Simulation summary

formula, symmetry, case, theory, remark, result, measured
RbLi2SbSe4, I-42m, "neutral krypton interstitial, 64-atom supercell", r2SCAN, -, calculated largest eigenvalue gap in the neighborhood of the Fermi level 1.700 eV; calculated HOMO-LUMO gap 1.700 eV, -
(010) Zr6C2O surface, Pnnm, 5.6-Å-thick slab, r2SCAN, -, mean nearest-neighbor separation 2.206 Å; z_max − z_min of the slab's atomic positions 4.328 Å; shortest interatomic distance 2.141 Å, -
InAl3N2P2, P3m1, -, SOGGA, doubtful: it includes the strain energy of another functional's geometry, heat of formation -0.38 eV atom⁻¹, -
(010) Y2CuTe surface, Cmcm, 11.2-Å-thick slab, PBEsol, -, WF 3.84 eV, -
CoPt5Ni4, P4/mmm, "(110) surface, 7.6 Å film", SevenNet-0 (machine-learned potential), -, specific surface energy 2.04 J/m^2, -
tetragonal Mg2TiO4, -, "hafnium dopant on a titanium site, 1 out of 4", HSE06, -, calculated largest eigenvalue gap in the neighborhood of the Fermi level 5.269 eV; calculated HOMO-LUMO gap 5.269 eV, -
Ta, Pm-3n, -, SG4, -, average volume per atom 18.2 Å3/atom, "Ta (P-421m): volume 18.44 Å³/atom (295 K, diffraction)"
Nb3Mo, Fmmm, -, PBEsol, -, electronic density of states near the Fermi level (within about 0.4 eV) 1.051 states/eV per atom, -